Simulation summary

## tetragonal Co4 Ge1 Mn2 Si1 (space group P4/mmm, No. 123), 1 + 1 superlattice
GGA-PBEsol results
volume: 11.0 Å³/atom

## MnPtSe2S2 (space group P2/m), 4 + 4 superlattice
rev-vdW-DF2 results
remark: doubtful: the k-mesh, or the interpolation on it, may be too coarse
optical reflectivity at a wavelength of 589 nm: 50.14 %
refractive index n (λ = 589 nm): 3.601
absorption index k at 589 nm: 2.778

## orthorhombic O1 Pt1 Sn1 (space group Pca21, No. 29)
HSE06 hybrid DFT results
calculated VBM–CBM gap: 1.35 eV

## monoclinic Hf1 S4 Sn1 (space group C2/m, No. 12)
DFT-LDA results
DOS near EF (about ±0.4 eV): 0.175 states/eV per atom

## tetragonal As2 Er1 P2 Pd2 Y1 (space group P4mm, No. 99), 1 + 1 superlattice
HSE06 hybrid DFT results
largest atomic spin magnetic moment: 2.979 Bohr magnetons

## α-MoB2 (space group P6/mmm)
PET-OMAD-S (machine-learned potential) results
formation energy: -0.34 eV/atom
measured: formation enthalpy = -96.2 kJ/mol, or -0.332 eV/atom (hexagonal, 298 K)

## trigonal Br1 Cl1 H2 O2 Pb2 (space group P3m1, No. 156)
r2SCAN meta-GGA results
formation energy: -1.23 eV/atom

## alpha-AgGaO2 (space group R-3m)
GGA-PBEsol results
calculated VBM–CBM gap: 0.64 eV
measured: band gap = 2.38 eV (α, delafossite)

## rutile WO2 (space group P42/mnm, No. 136)
SCAN results
volume: 10.9 Å³/atom
measured: WO2 (P21/c): volume = 11.09 Å³/atom (diffraction)

## hexagonal Au1 Ce1 Ge1 (space group P63mc, No. 186)
HSE06 hybrid DFT results
remark: doubtful: it includes the strain energy of another functional's geometry
formation energy: -1.16 eV/atom

## trigonal O1 Sn2 Sr6 (space group P-3m1, No. 164)
MACE-MPA-0 (machine-learned potential) results
K0: 29 GPa

## tetragonal Ba1 Pd1 Ru1 Si2 (space group I-4m2, No. 119)
PET-OMAD-S (machine-learned potential) results
K0: 68 GPa